Computed values

[PET-OMat-S (machine-learned potential)] NbPtS4 (space group P2/m) (remark: doubtful: it includes the strain energy of another functional's geometry): ΔEf = -0.52 eV per atom
[LAK] SnGe2SiO8 (space group P3) (remark: doubtful: it includes the strain energy of another functional's geometry): ΔEf = -2.00 eV per atom
[GGA-PBE] kesterite Cu2ZnSnSe4 (space group I-4), -1% biaxial strain in the (001) plane: volume = 23.8 Å³/atom; vs experiment: unstrained Cu2ZnSnSe4 (I-42m): volume 22.93 Å³/atom (diffraction)
[LDA] Ga2PAs (space group Cm), -3% biaxial strain in the (100) plane, other dimensions held: reciprocal of the direction-averaged inverse hole effective mass = 0.181 m0, strain energy = 26.31 meV/atom, average in-plane stress (σxx + σyy)/2 (tensile > 0) = -7.001 GPa
[SevenNet-0 (machine-learned potential)] In2Sc3Al3N8 (space group Cm): shear modulus (VRH average) = 61.61 GPa, E_VRH = 163.2 GPa, VRH Poisson's ratio = 0.325, longitudinal sound velocity vl (polycrystalline) = 7.405 km s⁻¹, vt (polycrystal) = 3.773 km s⁻¹, ΘD (elastic) = 530.3 K
[GGA-PBE] Ni8Zn5B4 (space group Cmmm): maximum local spin moment = 0.000 μ_B
[PBE+D3(BJ)] Na2ClBr (space group R-3m), +2% biaxial strain in the (10-10) plane: strain energy = 2.563 meV/atom, average in-plane stress (σxx + σyy)/2 (tensile > 0) = 0.832 GPa
[SevenNet-l3i5 (machine-learned potential)] WHfS4 (space group P-6m2) (remark: doubtful: it includes the strain energy of another functional's geometry): ΔEf = -1.04 eV per atom
[GGA-PBE] PtNiSi (space group F-43m): a = 5.613 Å, density = 10.59 g/cm3, nearest-neighbor distance averaged over all atoms = 2.431 Å
[GGA-PBE] NaMgAs (space group P4/nmm), -1.2% biaxial strain in the (001) plane (remark: without LO-TO splitting): ω_max(Γ) = 310 cm^-1
[GGA-PBE] Nb3Mo5N8 (space group Cm), -0.8% uniaxial strain along [100] (remark: doubtful: the differences between the cells may be largely numerical noise or rounding): near-Fermi-level density of states (DOS, window half-width ≈ 0.4 eV) = 0.451 states/eV per atom
[r²SCAN] Sn2SiGeO8 (space group P1), +1.6% biaxial strain in the (010) plane: volume = 18.5 Å³/atom